Within PBEsol, cubic K2TeBr6 (space group Fm-3m) (-3% uniaxial strain along [001]) is found to have a calculated direct band gap of 2.083 eV.

chalcopyrite-type ZnSnSb2 was studied in HSEsol+SOC, where its calculated direct band gap equals 0.350 eV. Experimentally, it has a band gap of 0.4 eV (chalcopyrite).

Within HSE06+D3, GaS (space group R-3m) is found to have a calculated direct band gap of 2.679 eV and an orientationally averaged effective hole mass (harmonic average) of 0.523 mₑ. Experimentally, GaS (3-layer polytype, R-3m) has a band gap of 2.55 eV (film, room-temperature photoluminescence).

Within HSE06, ZnBe4S2Se3 (space group No. 119) is found to have a calculated direct band gap of 3.818 eV.

Sr2As2O2Se3 (space group No. 12) (with the lattice vectors of Sr2Sb2O2Se3) was studied in B1WC, where its calculated direct band gap equals 1.754 eV.

Al5As4Sb (space group I-4) (+0.75% uniaxial strain along [001]) was studied in DD-r²SCANH, where its calculated direct band gap equals 2.498 eV.

B1 YN (+1.6% biaxial strain in (110), no Poisson relaxation) was studied in GW (G0W0 from r²SCAN), where its calculated direct band gap equals 1.306 eV. Measurements on unstrained YN (Fm-3m) find a smallest direct gap of 1.45 eV (powder, optical absorption edge).

Mg2LaNbO6 (space group No. 12) was studied in sX-LDA, where its calculated direct band gap equals 4.336 eV.

Within HSE06+D3, NS3F (space group Pc) is found to have a calculated direct band gap of 3.189 eV.

Within optB88-vdW, C2H8N6NiS2 (space group No. 14) (at a pressure of 2 GPa) is found to have a calculated direct band gap of 1.637 eV.

BaBiBS4 (space group No. 12) was studied in PBEsol, where its calculated direct band gap equals 1.779 eV. In experiments on it, the band gap is 2.34 eV (experimental value quoted from Geng et al.).

SrB2PtO6 (space group R-3) (-3.6% biaxial strain in the (0001) plane) was studied in HSE06, where its calculated direct band gap equals 4.505 eV, its orientationally averaged effective hole mass (harmonic average) equals 2.277 mₑ and its average of the two in-plane principal stresses (tension taken as positive) equals -9.028 GPa.

Within HSEsol, Ag3P11 (space group No. 8) (at a pressure of 3 GPa) is found to have a calculated direct band gap of 1.843 eV.

RbNaSc2S4 (space group No. 187) was studied in r²SCAN, where its calculated direct band gap equals 2.844 eV.

Within r²SCAN+rVV10, Pb2CdBr6 (space group No. 162) (uniaxial strain ∥ [11-20]: -1.5%) is found to have a calculated direct band gap of 3.185 eV.

Cd5HgS3Te3 (space group Cm) (-0.8% biaxial strain in the (001) plane) was studied in HSE06, where its calculated direct band gap equals 1.084 eV, its strain energy Es equals 0.932 meV per atom and its average of the two in-plane principal stresses (tension taken as positive) equals -0.525 GPa.

C28H16N2 (space group No. 15) ([010], [001] shear strain component = +2.4%) was studied in HSE06+D3(BJ), where its calculated direct band gap equals 2.226 eV, its strain energy Es equals 0.031 meV per atom and its shear stress τ equals 0.038 GPa.

Ba2HgAs2 (space group No. 36) (-2.4% biaxial strain in (001), no Poisson relaxation) was studied in PBEsol (remark: doubtful: the gap is so narrow that the bands may be crossed or inverted), where its calculated direct band gap equals 0.143 eV.

Within HSE06@PBE, Na4HgP2 (space group No. 166) (uniaxial [0001] strain of +1.5%, laterally clamped) is found to have a calculated direct band gap of 1.688 eV.

alpha-Ga2O3 (space group R-3c) (+2.4% biaxial strain in the (10-10) plane) was studied in HSE06, where its calculated direct band gap equals 4.392 eV, its orientationally averaged effective hole mass (harmonic average) equals 1.156 mₑ, its strain energy Es equals 12.77 meV per atom and its average of the two in-plane principal stresses (tension taken as positive) equals 8.800 GPa. Experimentally, unstrained Ga2O3 (corundum, R-3c) has a smallest direct gap of 5.32 eV.

Cd2SnO4 (space group No. 70) was studied in PBEsol, where its calculated direct band gap equals 0.629 eV.

Within MS2, KAuC2N2 (space group R-3m) is found to have a calculated direct band gap of 3.753 eV.

Within r²SCAN-L, Ba2Bi2O7 (space group No. 12) ((010)-plane biaxial strain: -3.6%) is found to have a calculated direct band gap of 1.432 eV.

Within HSE06+D3, BiAsSe2Te (space group No. 166) is found to have a calculated direct band gap of 1.102 eV.